At the DD-PBE0 level, a neutral Zn-on-Cd antisite in CdZn2S2Te (space group P3m1) (24-atom cell) shows a calculated width of the largest electronic gap close to EF of 1.241 eV and a calculated E_LUMO − E_HOMO of 1.241 eV.
According to PBEsol, substitutional Ag on the Cu site in delafossite ScCuO₂ (space group No. 166) (1 in 7) has a calculated width of the largest electronic gap close to EF of 2.248 eV and a calculated E_LUMO − E_HOMO of 2.248 eV. Experiment gives undoped ScCuO2 (3-layer polytype, R-3m) an optical gap of 3.88 eV (powder, UV-vis absorption spectra).
According to HSE06, InGa₂Al₃As₆ (space group No. 146) has a calculated width of the largest electronic gap close to EF of 1.569 eV and a calculated E_LUMO − E_HOMO of 1.569 eV.
At the HSE06 level, neutral antisite Mg on the Hf sublattice in Mg₂HfO₄ (space group No. 141) (28-atom cell) shows a calculated width of the largest electronic gap close to EF of 4.165 eV, a calculated E_LUMO − E_HOMO of 1.035 eV, a net μ_spin per cell of 2 μB and a maximum atom-resolved spin moment of 0.397 μB.
At the HSE06 level, BeZnTe2 (space group P-4m2) shows a calculated width of the largest electronic gap close to EF of 2.463 eV and a calculated E_LUMO − E_HOMO of 2.463 eV.
According to DD-RSH-CAM, a neutral vacancy on the O sublattice (site 2 of 3) in RbSO₂H (space group No. 12) (40-atom cell) has a calculated width of the largest electronic gap close to EF of 6.611 eV and a calculated E_LUMO − E_HOMO of 6.611 eV.
At the HSE06 level, AuSi₇C₈ (space group No. 8) (far pair) shows a calculated width of the largest electronic gap close to EF of 0.981 eV and a calculated E_LUMO − E_HOMO of 0.000 eV.
At the GW (G₀W₀@r2SCAN) level, Al2O3 (space group Cm) shows a calculated width of the largest electronic gap close to EF of 7.393 eV and a calculated E_LUMO − E_HOMO of 7.393 eV. When Al2O3 (sapphire, R-3c) is measured, the band gap is 9.0 eV (300 K).
At the r2SCAN+rVV10 level, CsLiCu2Br4 (space group I222) shows a calculated width of the largest electronic gap close to EF of 2.510 eV and a calculated E_LUMO − E_HOMO of 2.510 eV.
According to DD-r2SCANH, K2SrBe2F8 (space group R-3m) has a calculated width of the largest electronic gap close to EF of 13.63 eV and a calculated E_LUMO − E_HOMO of 13.63 eV.
According to r2SCAN0, AgAlS₂ (space group No. 156) has a calculated width of the largest electronic gap close to EF of 3.943 eV and a calculated E_LUMO − E_HOMO of 3.943 eV. In the lab, AgAlS2 (I-42d) shows a band gap of 3.13 eV (single crystal, room-temperature gap).
According to BLYP, Na₂S₂O₇ (space group No. 2) has a calculated width of the largest electronic gap close to EF of 5.426 eV and a calculated E_LUMO − E_HOMO of 5.426 eV.
According to AM05+U, Zn substituting for Bi in Ba2BiSbO6 (space group R-3) (1 in 4) has a calculated width of the largest electronic gap close to EF of 1.808 eV and a calculated E_LUMO − E_HOMO of 0.000 eV.
According to r2SCAN, CdZnSeTe (space group No. 160) has a calculated width of the largest electronic gap close to EF of 0.381 eV and a calculated E_LUMO − E_HOMO of 0.381 eV.
At the DD-PBE0 level, substitutional Te on the Mg site in Mg₂C (space group No. 225) (1 in 32) shows a calculated width of the largest electronic gap close to EF of 1.008 eV and a calculated E_LUMO − E_HOMO of 1.008 eV.
At the HSE06+SOC level, B4 MgSe shows a calculated width of the largest electronic gap close to EF of 3.542 eV and a calculated E_LUMO − E_HOMO of 3.542 eV. Measurements on MgSe (zinc blende, F-43m) find a band gap of 4.05 eV (300 K).
At the HSE06 level, LuScHfO₅ (space group No. 36) shows a calculated width of the largest electronic gap close to EF of 6.338 eV and a calculated E_LUMO − E_HOMO of 6.338 eV.
According to OFR2, substitutional Ni on the Cd site in zinc-blende CdS (space group No. 216) (1 in 16) has a calculated width of the largest electronic gap close to EF of 0.553 eV and a calculated E_LUMO − E_HOMO of 0.000 eV. As measured, undoped CdS (sphalerite, F-43m) has a band gap of 2.42 eV (298 K).
According to HSE06, MgZn₇S₄Se₄ (space group No. 156) has a calculated width of the largest electronic gap close to EF of 2.630 eV and a calculated E_LUMO − E_HOMO of 2.630 eV.
According to HSE06+D3(BJ), Ga11GeSe6S6 (space group P3) (middle pair) has a calculated width of the largest electronic gap close to EF of 1.696 eV and a calculated E_LUMO − E_HOMO of 1.696 eV.
At the r2SCANh level, substitutional Li on the vanadium site in dreyerite (BiVO₄) (1 in 6) shows a calculated width of the largest electronic gap close to EF of 1.889 eV and a calculated E_LUMO − E_HOMO of 1.889 eV.
According to HSE06, substitutional Be on the Ga site (next to 3 As and 1 P) in InGa₃PAs₃ (space group No. 25) (1 in 12) has a calculated width of the largest electronic gap close to EF of 1.370 eV and a calculated E_LUMO − E_HOMO of 0.000 eV.
At the HSE06 level, a neutral vacancy on the Te sublattice (site 2 of 6) in CdHgTe₂ (space group No. 156) (36-atom cell) shows a calculated width of the largest electronic gap close to EF of 0.680 eV and a calculated E_LUMO − E_HOMO of 0.680 eV.
At the HSE06 level, Ba₃Rh₂BiO₉ (space group No. 164) (remark: doubtful: the moment doesn't fit the electron count, so bands are partly filled on this k-mesh) shows a calculated width of the largest electronic gap close to EF of 0.326 eV, a calculated E_LUMO − E_HOMO of 0.000 eV and a maximum atom-resolved spin moment of 0.836 μB.